Computed values

## RbGeO [I4/mmm]
DFT-LDA results
remark: doubtful: it includes the strain energy of another functional's geometry
E_f: -1.03 eV per atom

## UAgSn [P6_3/mmc]
PBEsol+SOC results
net magnetic moment μ: 0.81 μB/atom

## GeSiCSn [I212121], +2% uniaxial strain along [010], other dimensions held
DFT (r2SCAN) results
electron band mass: 0.40 mₑ

## GeSi8C [R3m], -4.5% uniaxial strain along [11-20]
DFT (r2SCAN) results
average transverse strain: 1.029 %

## Ti2Ni3 [Cmcm], uniaxial strain ε = +1% along [100]
DFT (PBEsol) results
DOS within ~0.2 eV of EF: 0.741 states/eV per atom
strain energy: 0.819 meV per atom
uniaxial tensile stress (negative in compression): 2.172 GPa

## Co2Pd2SbAs [P4mm]
HISS results
computed bandgap: 0.00 eV

## orthorhombic PVO4 [Cmcm], uudd state
SCAN results
net magnetic moment μ: 0.00 μB/atom

## V4W3 [I4/mmm], +1.2% shear strain between [110] and [001]
DFT (r2SCAN) results
DOS within ~0.2 eV of EF: 1.010 states/eV per atom
strain energy: -0.084 meV per atom
shear stress component: -0.004 GPa

## copper(II) metavanadate [P-1]
LC-ωPBE results
net magnetic moment μ: 0.11 μB/atom

## ZrSi2O6 [C2]
DFT-LDA results
mean atomic volume: 14.7 Å³ per atom

## PuRu [Pm-3m], +0.8% uniaxial strain along [110]
DFT (PBEsol) results
remark: doubtful
lowest optical phonon frequency at Γ (imaginary shown as negative): 122.0 cm⁻¹

## D022-type trinickel aluminide
CHGNet 0.3.0 (machine-learned potential) results
bulk elastic modulus: 179 GPa
measured: Ni3Al (Pm-3m): bulk modulus 179 GPa (from single-crystal elastic moduli)

## NaCaIrH6 [P4/nmm], (001) biaxial strain, ε = +1.6%
DFT (r2SCAN) results
electron band mass: 0.54 mₑ

## CoPtCu3Al3 [P4mm], at the lattice parameters of CoPtNi3Al3
MACE-MPA-0 (machine-learned potential) results
bulk elastic modulus: 209 GPa

## C4H9NO2Se [P-1]
HSE06+D3(BJ) results
computed direct gap Eg,dir: 5.265 eV

## CuGa2Te4 [P-42m]
DFT-LDA results
DOS within ~0.2 eV of EF: 0.498 states/eV per atom

## chalcopyrite CdSnP2 [I-42d], +1.5% biaxial strain in the (001) plane
hybrid DFT (HSE06) results
computed bandgap: 1.08 eV
measured: unstrained CdSnP2 (I-42d): band gap 1.23 eV (77 K, direct, A transition, photoluminescence)

## LuMn2Sn2 [I4/mmm], (100) biaxial strain, ε = -1.5%
PBEsol+DMFT results
remark: not the ground state
maximum long-time d-shell magnetic moment in the paramagnetic phase: 3.070 Bohr magnetons
instantaneous d-shell moment (maximum over sites): 3.325 Bohr magnetons

## Y4GeBiSe2 [Imma]
DFT (r2SCAN) results
mean atomic volume: 26.5 Å³ per atom

## magnesium germanium diarsenide [I-42d], (100) biaxial strain, ε = +1.2%
hybrid DFT (HSE06) results
electron band mass: 0.10 mₑ

## Ba2BiSb3S8 [Cm]
r2SCAN50 results
computed bandgap: 3.81 eV

## Mg3CdHf4Au6 [Pm]
DFT (PBEsol) results
mean atomic volume: 19.7 Å³ per atom

## BaRh3Zn2 [P6/mmm], -1.2% biaxial strain in the (0001) plane
r2SCAN+SOC results
strain energy: 3.314 meV per atom
mean in-plane stress σ∥ (positive = tensile): -2.467 GPa

## Fe5Si [P-3m1], (0001) biaxial strain, ε = -0.5%
r2SCAN+rVV10 results
DOS within ~0.2 eV of EF: 0.647 states/eV per atom
spin polarization ratio near the Fermi energy: -44.36 %
largest on-site spin moment: 2.637 Bohr magnetons

## C4H6N2O4 [P-1], P = 3 GPa
HSE06+D3(BJ) results
electron band mass: 3.53 mₑ

## Pt3AgCu4 [Pmm2], -3% uniaxial deformation along [010], cell otherwise fixed
DFT (r2SCAN) results
DOS within ~0.2 eV of EF: 0.434 states/eV per atom
uniaxial tensile stress (negative in compression): -6.903 GPa

## zinc monosulfide [P4_2/mnm]
Stillinger-Weber (force field) results
stiffness matrix element C44: 29.28 GPa
Hill-averaged Poisson ratio: 0.352
polycrystalline longitudinal sound velocity: 6.001 km/s
transverse sound velocity vt of the polycrystalline aggregate: 2.871 km/s
elastic-constant Debye temperature TD: 342.3 K
measured: ZnS (F-43m): Poisson's ratio 0.32 (295 K, Voigt-Reuss-Hill average of measured elastic constants); ZnS (phase not stated): Debye temperature 325 K (high-temperature limit); ZnS (sphalerite, F-43m): longitudinal speed of sound 5.38 km/s (isotropic polycrystalline average), transverse speed of sound 2.56 km/s

## HfZr3O8 [P422]
DFT (r2SCAN) results
strong-absorption onset (α = 10 μm⁻¹): 5.028 eV
spectral reflectance at 589 nm: 15.47 %
refractive index n (λ = 589 nm): 2.297
k at 589 nm: 0.000
refractive index n (λ = 193 nm): 2.847
k at 193 nm: 0.935

## Cd3HgZn4Se8 [R3m]
WC results
remark: doubtful: it includes the strain energy of another functional's geometry
E_f: -0.52 eV per atom

## Zr2TiPtSe8 [P2/m], P = 1 GPa
rev-vdW-DF2 results
DOS within ~0.4 eV of EF: 0.282 states/eV per atom

## HfZr2N2 [Immm]
DFT (PBEsol) results
lowest optical phonon frequency at Γ (imaginary shown as negative): 131.7 cm⁻¹

## silicon(IV) oxide [P2_1/c], (001) biaxial strain, ε = -3%
DFT (r2SCAN) results
remark: doubtful
mean atomic volume: 15.1 Å³ per atom
measured: unstrained SiO2 (P3121): volume 12.58 Å³/atom (diffraction)